DFT results

| Formula | Symmetry | Case | Functional | Remark | Result | experiment |
|---|---|---|---|---|---|---|
| orthorhombic TlCuZrS3 | Cmcm, no. 63 | - | HSE06 hybrid DFT | - | κ_L along a at 300 K (HSE06, BTE) 2.02 W/mK; κ_L along b at 300 K (BTE, HSE06) 0.26 W/mK; κ_L along c at 300 K (HSE06, phonon BTE) 1.56 W/mK; MFP below which phonons contribute 50% of κ_lat at 300 K (HSE06, BTE) 3.5 nm; mean lattice contribution to the thermal conductivity at 300 K with all elements monoisotopic (Boltzmann equation, HSE06) 1.29 W/mK; four-phonon scattering fraction for heat-carrying phonons at 300 K (BTE, HSE06) 20.2 % | - |
| monoclinic LaAuO3 | C2/m, no. 12 | - | HSE06 hybrid DFT | - | volume per atom 15.3 Å3/atom | LaAuO3 (Pbcm): volume 15.02 Å³/atom (diffraction) |
| monoclinic Ir4Si5 | P2_1/m, no. 11 | wavelength: 633, thickness: 10 | r2SCAN meta-GGA | - | color coordinate b* -1; CIELAB chroma C*_ab 2; solar absorptivity of a planar surface 59 %; daylight transmittance at a film thickness of 10 nm 33 %; spectral width of the hyperbolic region 0.21 eV; absolute reflectance anisotropy between polarizations at 633 nm 10 points | - |
| cubic Ni21Ge2B6 | Fm-3m, no. 225 | - | r2SCAN meta-GGA | - | formation energy per atom -0.26 eV/atom | - |
| clinopyroxene MgGeO3 | C2/c | - | r2SCAN+U | - | volume per atom 10.9 Å3/atom | volume 10.88 Å³/atom (293 K, diffraction) |
| orthorhombic calcium diazide | Fddd, no. 70 | - | r2SCAN with independent particles and HSE06's gap, where absorption reaches 1 per μm | 0.57 eV above the gap | optical absorption edge taken at α = 1 μm⁻¹ 5.35 eV | - |
| chalcopyrite cadmium tin diphosphide | - | - | HSE06 hybrid DFT | - | N_v*K* for holes (HSE06) 1.0; smallest principal hole effective mass (HSE06) 0.35 mₑ; m_h* in the heaviest direction (HSE06) 0.51 mₑ; minimum same-k energy spacing between the topmost valence band and the next near the valence band maximum in HSE06 0.06 eV; assured HSE06 complexity factor for holes 1.0; assured valence-band density of states effective mass at the HSE06 level 0.44 mₑ | - |
| tetragonal ErCoC | P4_2/mmc, no. 131 | (102) slab | r2SCAN meta-GGA | - | E_surf 2.03 J/m² | - |
| PdPtTe | P4/nmm | - | r2SCAN+rVV10 | - | unscreened plasma frequency along a 4.46 eV; intraband plasma frequency for b-axis polarisation 4.46 eV; plasma frequency ω_p along c 4.44 eV; ω_p (maximum over directions) 4.46 eV | - |
| α-germanium(II) sulfide | - | - | HSE06+D3 | - | volume per atom 21.2 Å3/atom | volume 20.48 Å³/atom (diffraction) |
| VPd6Al | P4/mmm | - | r2SCAN meta-GGA | - | crystal density 10.26 g/cm³; formation energy with respect to competing phases 2 meV/atom; cohesive energy (E_coh) 4.57 eV/atom; density of states at the Fermi level 0.58 per eV per atom | - |
| monoclinic Y4CoCu3 | Pm, no. 6 | (10-2) slab | r2SCAN meta-GGA | - | E_surf 1.21 J/m² | - |